r2SCAN+rVV10 run on CsLiGeF6 (P312), +3% biaxial strain in the (0001) plane finished: V/N = 16.9 Å³ per atom
DFT-LDA run on SnIn4Sb (P4mm) finished: V/N = 26.1 Å³ per atom
GGA-PBEsol run on CaPdF6 (Fm-3m) finished: V/N = 17.6 Å³ per atom [expt.: CaPdF6 (R-3): volume = 14.18 Å³/atom (diffraction)]
MACE-MPA-0 (machine-learned potential) run on Ru3Pt (Pm-3m) finished: V/N = 14.2 Å³ per atom
SevenNet-l3i5 (machine-learned potential) run on RbAsCl3F (P1), -1.5% (001) biaxial strain (remark: doubtful: it relaxed to a cell whose proportions differ from the given one's by over 8%) finished: V/N = 31.0 Å³ per atom
GAM run on InPdPtSc (Imm2) finished: V/N = 18.3 Å³ per atom
PET-OMat-S (machine-learned potential) run on Co6CuRuAl4 (I4mm) finished: V/N = 12.0 Å³ per atom
r²SCAN run on GaAlN2 (Pmc21) finished: V/N = 10.9 Å³ per atom
SG4 run on InRh2Ti (Fm-3m) finished: V/N = 15.3 Å³ per atom
HSE run on Nb3V4 (I4/mmm) finished: V/N = 15.2 Å³ per atom
r²SCAN run on NbTiCAs (P63mc) finished: V/N = 13.8 Å³ per atom
rVV10 run on HfSiP2 (Pm) finished: V/N = 17.1 Å³ per atom
r²SCAN run on SnPb2MgS4 (C2/m), at p = 3 GPa finished: V/N = 22.9 Å³ per atom
GGA-PBEsol run on Sn2Ge3S2Te3 (Cm) finished: V/N = 25.3 Å³ per atom
HSE run on Ge4S7O (P1) finished: V/N = 23.6 Å³ per atom
EAM (force field) run on Fe2Pt5Ni (I4/mmm), -2.4% (001) biaxial strain finished: V/N = 13.2 Å³ per atom
vdW-DF-cx run on Li4Pt2Ba (I4/mmm) finished: V/N = 17.3 Å³ per atom
AM05 run on Ag2BaSiS4 (I-42m) finished: V/N = 22.5 Å³ per atom
GGA-PBEsol run on Ac4Se3STe2 (Cm), +0.5% uniaxial strain parallel to [010] finished: V/N = 33.9 Å³ per atom
MACE-MPA-0 (machine-learned potential) run on Zr2N2O (C2/m) finished: V/N = 15.0 Å³ per atom
GGA-PBEsol run on Sc2BiLaO6 (Imm2) finished: V/N = 13.0 Å³ per atom
PET-OMAD-S (machine-learned potential) run on Sn2CdBaTe4 (P2/m) finished: V/N = 33.1 Å³ per atom
optB88-vdW run on Cu4TiAgPt4 (Pmmm), at p = 20 GPa finished: V/N = 13.2 Å³ per atom
revTPSS run on SnCuRhTi (F-43m) finished: V/N = 15.1 Å³ per atom